Task: estimate the HSEsol result for monoclinic MgCdZnO3 (No. 11).
Answer: calculated band gap 2.51 eV

Q: What does WC give for tetragonal ordered Al0.5In0.5N (No. 115) ([100] axis strained uniaxially by +3%)?
A: The calculated band gap is 0.98 eV.
In experiments on Al0.5In0.5N (alloy, wurtzite, P63mc), the optical gap is 2.56 eV (film, sputtered on sapphire, degenerate n-type 10^20-10^21 cm-3, Burstein-Moss shifted).

Task: estimate the DFT-PBEsol result for tetragonal ordered Ta0.5Nb2.5Ir (No. 139).
Answer: calculated band gap 0.00 eV

Task: estimate the DD-PBE0 result for monoclinic K5AuI4 (No. 12).
Answer: calculated band gap 5.16 eV

Q: What does GLLB-SC give for chalcopyrite MgSiN2 (I-42d) (+3% uniaxial strain along [110])?
A: The calculated band gap is 6.59 eV.
In the lab, unstrained MgSiN2 (wurtzite-type superstructure, orthorhombic, Pna21) shows a band gap of 5.6 eV (powder, X-ray absorption and emission spectroscopy).

Q: What does DFT-HSE06 give for orthorhombic Zr3HfCN3 (No. 38)?
A: The calculated band gap is 0.00 eV.

Q: What does DFT-PBEsol give for hexagonal KCdP (No. 187)?
A: The calculated band gap is 0.19 eV.

Q: What does MS0 give for rhombohedral SnMoS4 (No. 160)?
A: The calculated band gap is 0.23 eV.

Task: estimate the DFT-HSE06 result for CdLa3O (Pm-3m) (+1% uniaxial strain along [110]).
Answer: calculated band gap 0.00 eV

Task: estimate the HSE06+D3(BJ) result for trigonal TaPt2S3Se3 (No. 156) ([1-100] axis strained uniaxially by -2.4%).
Answer: calculated band gap 0.00 eV

Task: estimate the AM05 result for HfZrSi (P4/nmm).
Answer: calculated band gap 0.00 eV

Q: What does TPSS give for hexagonal PtGa (No. 194)?
A: The calculated band gap is 0.00 eV.
When PtGa (B20, P213) is measured, the band gap is 0 eV (a metal, no gap).